{"formula": "Ru4CoIr7", "sg": "C2", "xc": "OFR2", "N(E) within ~0.4 eV of EF [states/eV per atom]": 0.990}
{"formula": "palladosilicide (palladium silicide)", "xc": "DFT (r2SCAN)", "N(E) within ~0.2 eV of EF [states/eV per atom]": 0.201}
{"formula": "Fe2In3", "sg": "P-3m1", "xc": "DFT (r2SCAN)", "N(E) within ~0.2 eV of EF [states/eV per atom]": 0.334, "spin polarization near the Fermi level [%]": -34.13, "maximum local spin moment [μ_B]": 2.718}
{"formula": "WRu4Co3", "sg": "Cmm2", "case": "at 1.5 GPa", "xc": "TASK", "N(E) within ~0.2 eV of EF [states/eV per atom]": 0.938, "spin polarization near the Fermi level [%]": -8.91, "maximum local spin moment [μ_B]": 1.527}
{"formula": "Ag5Al4", "sg": "Immm", "case": "-2.4% isotropic strain within the (010) plane", "xc": "EAM (force field)", "remark": "doubtful: it relaxed to a cell whose proportions differ from the given one's by over 8%", "average volume per atom [Å^3/atom]": 16.5}
{"formula": "TlInMnSnI6", "sg": "R3", "xc": "WC", "maximum local spin moment [μ_B]": 4.431}
{"formula": "MnAu6Ag2", "sg": "C2/m", "xc": "PET-OMat-S (machine-learned potential)", "remark": "without LO-TO splitting", "highest Γ-point phonon frequency [cm^-1]": 149}
{"formula": "Y2TaCo2", "sg": "Immm", "case": "+3% isotropic strain within the (001) plane", "xc": "DFT (r2SCAN)", "remark": "doubtful", "average in-plane normal stress (+ tensile, − compressive) [GPa]": 4.951}
{"formula": "Ni7Cu2", "sg": "P-31m", "xc": "MEAM (force field)", "C44 [GPa]": 71.15, "Poisson's ratio νH in the Hill approximation": 0.299, "polycrystalline longitudinal sound velocity [km/s]": 5.673, "polycrystalline shear wave velocity [km/s]": 3.039, "θD^el [K]": 453.0}
{"formula": "Ag3TeSe4", "sg": "Cmmm", "xc": "DFT (r2SCAN)", "average volume per atom [Å^3/atom]": 22.0}
{"formula": "Pb6S2SeTe3", "sg": "C2/m", "case": "+0.75% biaxial strain in the (001) plane", "xc": "DFT (r2SCAN)", "distance from lead to the furthest atom in its first coordination sphere [angstrom]": 3.266, "out-of-plane strain ε⊥ for the (001) orientation [%]": -0.793}
{"formula": "Cr2PdTe6", "sg": "P-31m", "case": "+1% [11-20] uniaxial strain, lateral dimensions fixed", "xc": "r2SCAN+rVV10", "magnetic moment [μB per atom]": 0.60}
{"formula": "MgSc2SnN4", "sg": "Pmm2", "xc": "r2SCAN+SOC", "theoretical band gap [eV]": 1.07}
{"formula": "NiCo2CuSn4", "sg": "C2/m", "xc": "PBEsol+DMFT", "max. long-lived d moment (PM state) [μ_B]": 0.193, "largest instantaneous d-electron local moment [μ_B]": 1.373, "quasiparticle mass renormalisation": 1.315}
{"formula": "RuGaH6", "sg": "R-3", "xc": "HSE03", "magnetic moment [μB per atom]": 0.12}
{"formula": "RbMnSe2", "sg": "I-4m2", "xc": "SCAN+rVV10", "E_f [eV atom⁻¹]": -0.93}
{"formula": "Co3NiAl2", "sg": "Cm", "xc": "DFT (r2SCAN)", "remark": "doubtful", "average volume per atom [Å^3/atom]": 11.8}
{"formula": "Re2AlGaSi2", "sg": "I-4m2", "xc": "hybrid DFT (HSE06)", "E_f [eV atom⁻¹]": -0.54}
{"formula": "Ba2AuCuAs2", "sg": "P-6m2", "xc": "PET-OMat-S (machine-learned potential)", "lowest zone-center optical phonon frequency (negative if imaginary) [cm^-1]": 56.68}
{"formula": "C16H48Ge4Tl2P2", "sg": "P-1", "xc": "r2SCAN+rVV10", "average volume per atom [Å^3/atom]": 10.2}
{"formula": "Ti3RuZn2", "sg": "P4/mmm", "case": "under uniaxial strain of +3% in the [001] direction", "xc": "HSEsol", "theoretical band gap [eV]": 0.00}
{"formula": "Ba4Zr4O11", "sg": "Amm2", "xc": "hybrid DFT (HSE06)", "remark": "doubtful", "E_f [eV atom⁻¹]": -3.30}
{"formula": "Ti8SiGeC4S2", "sg": "Imm2", "case": "at 4 GPa", "xc": "PET-MAD-S 1.6 (machine-learned potential)", "average volume per atom [Å^3/atom]": 12.5}
{"formula": "Lu3O", "sg": "P63/mcm", "case": "on the lattice of Sc3O", "xc": "DFT (PBEsol)", "bulk elastic modulus [GPa]": 127}
{"formula": "Ti2Rh", "sg": "I4/mmm", "case": "under uniaxial strain of +3% in the [001] direction", "xc": "DFT (r2SCAN)", "average volume per atom [Å^3/atom]": 15.4}
{"formula": "Co5Ni2", "sg": "I4/mmm", "case": "at 2 GPa", "xc": "PBEsol+DMFT", "max. long-lived d moment (PM state) [μ_B]": 0.807, "largest instantaneous d-electron local moment [μ_B]": 1.615, "quasiparticle mass renormalisation": 2.128}
{"formula": "Y2TaNbO8", "sg": "P-1", "xc": "DFT (r2SCAN)", "crystal density [g/cm³]": 6.542, "average nearest-neighbor distance [angstrom]": 1.973, "lattice constant a [angstrom]": 5.115, "unit cell dimension b [angstrom]": 5.447, "lattice constant c [angstrom]": 10.62, "mean Y-site bond distance (CN = 8) [angstrom]": 2.367}
{"formula": "VCoGe", "sg": "P4/nmm", "xc": "PET-OMat-S (machine-learned potential)", "shear modulus (VRH average) [GPa]": 53.59, "VRH Young's modulus [GPa]": 142.0, "C11 [GPa]": 206.3, "C12 [GPa]": 109.9, "C13 [GPa]": 88.67, "C33 [GPa]": 230.8}
{"formula": "chalcopyrite cadmium silicon arsenide", "xc": "revM06", "theoretical lowest direct bandgap [eV]": 2.792, "measured": "band gap 1.55 eV"}
{"formula": "C6H14Cl4CoSb2", "sg": "P21/c", "xc": "SCAN+rVV10", "maximum local spin moment [μ_B]": 2.581}
{"formula": "Re3Al5", "sg": "Cmmm", "xc": "SevenNet-0 (machine-learned potential)", "remark": "doubtful: it relaxed to a cell whose proportions differ from the given one's by over 8%", "E_f [eV atom⁻¹]": -0.31}
{"formula": "SnZnHf2O6", "sg": "R3", "xc": "MS2", "directional harmonic mean hole mass ⟨1/mh*⟩⁻¹ [m_0]": 1.113}